Simulation summary

LDA predicts that Y2Si (Cmcm, No. 63) has a density of states within about 0.2 eV of the Fermi level of 0.688 states/eV per atom. As measured, Cu2ZnSnS4 (I-4) has a highest zone-centre phonon of 352 cm⁻¹ (single crystal, polarised Raman scattering). LDA predicts that Cu2ZnSnS4 (P-42m, No. 111) (remark: without LO-TO splitting) has a highest zone-center phonon of 328 cm-1. HSE06 gives BeCdZn2Se4 (Cm, No. 8) a theoretical band gap of 2.39 eV. PBEsol gives CsNa2H3 (Immm, No. 71) a static dielectric constant of 9.5. SevenNet-l3i5 (machine-learned potential) predicts that Tb2B (R-3m, No. 166) (remark: doubtful: it relaxed to a cell whose proportions differ from the given one's by over 8%; without LO-TO splitting) has a highest zone-center phonon of 358 cm-1. HSE06+D3(BJ) predicts that ordered Hf0.5Ti0.5SSe (P2/m, No. 10) has a volume of 20.9 Å³/atom. evGW0@PBEsol predicts that NbIrPb (F-43m) has a theoretical smallest direct gap of 1.964 eV. r2SCAN gives ErAlO3 (R-3c, No. 167) a formation energy of -3.71 eV/atom. r2SCAN predicts that LiBiTe2 (R-3m) has a lattice constant a of 4.395 Å, a lattice constant c of 21.37 Å, a density of 6.566 g/cm³ and a mean distance to the nearest neighbour of 3.077 Å. PET-OMat-S (machine-learned potential) predicts that Ta2Pt3 (I4/mmm, No. 139) has a lowest optical phonon at the zone centre (negative if imaginary) of 23.86 cm⁻¹. r2SCAN gives Ag2SI4 (I4/m) a static dielectric constant of 18.4. MACE-MPA-0 (machine-learned potential) gives CsRbOsO4 (I-4) (remark: without LO-TO splitting) a highest zone-center phonon of 852 cm-1.